Ga2TeSe (P-6m2), at 3 GPa
functional: PBE+D3(BJ)
remark: without LO-TO splitting
top optical phonon: 308 cm⁻¹

trigonal ordered Cd0.5Zn0.5Te (P3m1), biaxially strained by +1% in the (0001) plane
functional: bond-order (force field)
remark: without LO-TO splitting
top optical phonon: 223 cm⁻¹

cubic barium yttrium tantalate (Fm-3m)
functional: PBE
remark: without LO-TO splitting
top optical phonon: 795 cm⁻¹

tetragonal intermetallic PtCoAl4 (P4/mmm)
functional: MACE-MPA-0 (machine-learned potential)
remark: without LO-TO splitting
top optical phonon: 374 cm⁻¹

tetragonal RbCuTiN2 (rubidium copper titanium nitride) (P-4m2)
functional: PET-OMat-S (machine-learned potential)
remark: without LO-TO splitting
top optical phonon: 517 cm⁻¹

Sn3SSe5 (R3)
functional: PET-OMAD-S+D3(BJ) (machine-learned potential)
remark: without LO-TO splitting
top optical phonon: 277 cm⁻¹

tetragonal PbBi2Te4 (lead bismuth telluride) (I-4m2)
functional: GFN1-xTB (tight binding)
remark: without LO-TO splitting
top optical phonon: 156 cm⁻¹

tetragonal Ca2TiNbO6 (calcium titanium niobium oxide) (P4/mmm)
functional: PBEsol
remark: without LO-TO splitting
top optical phonon: 731 cm⁻¹

CoNiTe2 (P-3m1), +1% uniaxial strain along [0001]
functional: SevenNet-l3i5 (machine-learned potential)
remark: without LO-TO splitting
top optical phonon: 190 cm⁻¹

cubic intermetallic CaPt (P213)
functional: PET-MAD-S 1.6 (machine-learned potential)
remark: without LO-TO splitting
top optical phonon: 228 cm⁻¹

ordered Hf0.4Zr0.6S2, sheet, biaxially strained in plane by -1.2%
functional: PET-MAD-S 1.6 (machine-learned potential)
remark: without LO-TO splitting
top optical phonon: 343 cm⁻¹

tetragonal strontium acetylide (I4/mmm), in the unit cell of CaC2
functional: PBE
remark: without LO-TO splitting
top optical phonon: 1927 cm⁻¹

tetragonal copper monoxide (P42/mmc), biaxially strained by -1.5% in the (001) plane
functional: PET-OMAD-S (machine-learned potential)
remark: without LO-TO splitting
top optical phonon: 528 cm⁻¹
experimental value: unstrained CuO (monoclinic tenorite, C2/c): highest zone-centre phonon = 633.5 cm⁻¹ (powder, in situ Raman)

KMgH3 (Pm-3m), +0.75% biaxial strain in the (001) plane
functional: PBE+D3
remark: without LO-TO splitting
top optical phonon: 1193 cm⁻¹

NiRu3Si8 (Pm-3m)
functional: MACE-MPA-0 (machine-learned potential)
remark: without LO-TO splitting
top optical phonon: 350 cm⁻¹

hexagonal MoSeTe (P-6m2), biaxially strained by -1.5% in the (0001) plane
functional: rVV10
remark: without LO-TO splitting
top optical phonon: 322 cm⁻¹

rhombohedral BiSbTe3 (R3m)
functional: r2SCAN+D3(BJ)
remark: without LO-TO splitting
top optical phonon: 165 cm⁻¹
experimental value: BiSbTe3 (alloy, R-3m): highest zone-centre phonon = 155.5 cm⁻¹ (Raman)

trigonal ordered Hg0.5Cd0.5Se (P3m1), in the unit cell of HgZnSe2
functional: MACE-MPA-0 (machine-learned potential)
remark: without LO-TO splitting
top optical phonon: 197 cm⁻¹

ferroelectric lithium metaniobate (R3c)
functional: PBEsol
remark: without LO-TO splitting
top optical phonon: 876 cm⁻¹
experimental value: LiNbO3 (R-3): highest zone-centre phonon = 738 cm⁻¹ (powder, Raman scattering)

hexagonal intermetallic LaGa2 (P6/mmm)
functional: PET-OMat-S (machine-learned potential)
remark: without LO-TO splitting
top optical phonon: 233 cm⁻¹

tetragonal Mg2GeZnO4 (P4mm), in the unit cell of Mg2CdZnO4
functional: PBEsol
remark: without LO-TO splitting
top optical phonon: 583 cm⁻¹

orthorhombic bismuth orthoniobate (Cmmm)
functional: PET-MAD-S 1.6 (machine-learned potential)
remark: without LO-TO splitting
top optical phonon: 738 cm⁻¹
experimental value: BiNbO4 (Pnna): highest zone-centre phonon = 894 cm⁻¹ (powder, Raman scattering at room temperature)

cubic ZrPtSi (zirconium platinum silicide) (F-43m), in the unit cell of TiPtSi
functional: PET-OMat-S+D3(BJ) (machine-learned potential)
remark: without LO-TO splitting
top optical phonon: 337 cm⁻¹

Nb2C (P-3m1), -1% biaxial strain in the (0001) plane
functional: PBE
remark: without LO-TO splitting
top optical phonon: 618 cm⁻¹